Calculated properties

1. scandium carbide Sc4C3 (I-43d, #220), start: r²SCAN: GW (G0W0@r2SCAN) calculated band gap 1.0 eV
2. rhombohedral AlBiO3 (R3c, #161), Ag_{i}: the study of a defect (r2SCAN, against HSE06's band edges) E_f(defect) at EF = (EV + EC)/2 for the most favorable chemical potentials 5.13 eV, interstitial formation energy at mid-gap (elemental reference) 5.13 eV
3. V13Cr3 intermetallic (Amm2, #38): DFT (r2SCAN) (remark: 45% if the elements aren't told apart) area fraction of the dominant facet family in the Wulff shape 29 %
4. NiGaSn intermetallic (F-43m, #216): r2SCAN+rVV10 net spin moment 0.0 μ_B/atom
5. HfAsTe (Immm, #71): r2SCAN+rVV10 elastic shear modulus 69 GPa, Young's modulus of elasticity 167 GPa
6. rubidium titanium tungsten oxide Rb2TiW3O12 (R-3m, #166): DFT (r2SCAN) high-frequency dielectric constant ε∞ (r2SCAN) 5.19
7. calcium lutetium oxide CaLu2O4 (Pnma, #62): DFT (PBEsol) average volume per atom 13 Å³ per atom; vs lab value: volume 13.29 Å³/atom (diffraction)
8. Na2HPO3·5H2O (Pmn2_1, #31): DFT (r2SCAN) net spin moment 0.0 μ_B/atom
9. magnesium indium sulfide MgIn2S4 (P4_122, #91), (211) surface plane: DFT (r2SCAN) surface energy per unit area 0.6 J/m²
10. ErHgIn2 intermetallic (Cmcm, #63): r2SCAN+rVV10 D_calc 10.71 g/cc, E_compound − E_competing phases 48 meV per atom, D(EF) 0.33 per eV per atom
11. Pt6Cu5 intermetallic (P1, #1): DFT (r2SCAN) D_calc 16.34 g/cc, E_compound − E_competing phases 45 meV per atom, atomisation energy per atom 4.98 eV atom⁻¹, D(EF) 0.64 per eV per atom
12. Au8In2Al intermetallic (Immm, #71): DFT (r2SCAN) bulk modulus 81 GPa
13. Mg2SiSe4 (Pnma): G0W0 with spin-orbit coupling calculated band gap 3.8 eV
14. hafnium niobium silicide Hf2NbSi2 (P4/mbm, #127): DFT (r2SCAN) ΔHf -0.9 eV atom⁻¹
15. lanthanum yttrium oxide La3YO (Pm-3m, #221): r2SCAN+rVV10 net spin moment 0.0 μ_B/atom
16. Sr2BN2I (P21/m): hybrid DFT (HSE06) calculated Eg^dir 3.80 eV, calculated energy gap including spin-orbit interaction 3.65 eV